DFT results

When cubic TiPdNiGa [F-43m, #216] is calculated with BLYP (remark: doubtful: it includes the strain energy of another functional's geometry), the E_form is -0.4 eV/atom.

We ran DFT (r2SCAN) on hexagonal LaNiGe [P-6m2, #187] and found that its E_form is -0.7 eV/atom.

We ran optB88-vdW on tetragonal NaBaAgVSe4 [I-4, #82] (remark: doubtful: it includes the strain energy of another functional's geometry) and found that its E_form is -1.0 eV/atom.

We ran MS2 on cubic K2SiCl6 [Fm-3m, #225] and found that its E_form is -1.6 eV/atom.

When monoclinic GaNbO4 [C2/m, #12] is calculated with r2SCAN+D3(BJ)-ATM (remark: doubtful: it includes the strain energy of another functional's geometry), the E_form is -2.6 eV/atom.

When rhombohedral ordered In0.4Ga0.6Sb0.2As0.8 [R3m, #160] is calculated with DFT-LDA, the E_form is -0.2 eV/atom.

When Hf2ZrCu [P4/mmm] is calculated with DFT (PBEsol), the E_form is -0.1 eV/atom.

When W2IrRu [Cmmm] is calculated with OFR2, the E_form is -0.1 eV/atom.

We ran DFT (PBEsol) on AlCoB [P4/nmm] and found that its E_form is -0.3 eV/atom.

We ran r2SCAN+rVV10 on orthorhombic ordered Hf3Te0.5Se1.5 [Amm2, #38] and found that its E_form is -1.0 eV/atom.

When In4AlP4Sb [Imm2] is calculated with r2SCAN+rVV10, the E_form is -0.3 eV/atom.

We ran r2SCAN+D3(BJ) on Mg6SeTe5 [R3] (remark: doubtful: it includes the strain energy of another functional's geometry) and found that its E_form is -1.1 eV/atom.

We ran BLYP on rhombohedral NiO [R-3m, #166] and found that its E_form is -0.8 eV/atom. Experiment gives it a formation enthalpy of -239.7 kJ/mol (powder, 298 K, experimental value from Kubaschewski's thermochemical tables).

When tetragonal MgBeZn2O4 [I-42m, #121] is calculated with MS0 (remark: doubtful: it includes the strain energy of another functional's geometry), the E_form is -2.2 eV/atom.

We ran optB86b-vdW on hexagonal Ti6PdSb2 [P-62m, #189] and found that its E_form is -0.4 eV/atom.

We ran DFT (PBEsol) on tetragonal ordered InP0.2As0.8 [I-4, #82] and found that its E_form is -0.2 eV/atom.

We ran DFT (r2SCAN) on tetragonal AgRh2Si [P4/mmm, #123] and found that its E_form is -0.5 eV/atom.

When rhombohedral RbYIn2I6 [R3, #146] is calculated with DFT (r2SCAN), the E_form is -1.3 eV/atom.

We ran RPA@r2SCAN on ZrTiN2 [P4/mmm] and found that its E_form is -1.7 eV/atom.

We ran hybrid DFT (HSE06) on monoclinic ordered LaGaTe1.5Se0.5 [Pm, #6] and found that its E_form is -1.4 eV/atom.

We ran hybrid DFT (HSE06) on tetragonal TiNbGa2As2 [P4mm, #99] and found that its E_form is -0.5 eV/atom.

When orthorhombic BaPbTi2O6 [Pmm2, #25] is calculated with MACE-MPA-0 (machine-learned potential), the E_form is -2.9 eV/atom.

When LiMgPdSn-type VFeCoSi is calculated with RPA@PBEsol (remark: doubtful: it includes the strain energy of another functional's geometry), the E_form is -0.4 eV/atom.

When tetragonal Mg9InGa2 [P4/mmm, #123] is calculated with SG4, the E_form is -0.1 eV/atom.